Computed values

NaHg2 (space group Fd-3m) was studied in DFT (PBEsol), where its atomic volume equals 25.2 Å3/atom. Measurements on NaHg2 (P6/mmm) find a volume of 23.58 Å³/atom (diffraction).